Computed values

Formula & Space group & experimental value & Functional & Volume [Å³ per atom] \\
\hline
TlBiS$_{2}$ (thallium bismuth disulfide) & R$\bar{3}$m & volume = 26.59 Å³/atom (295 K, diffraction) & PW91 & 27.6 \\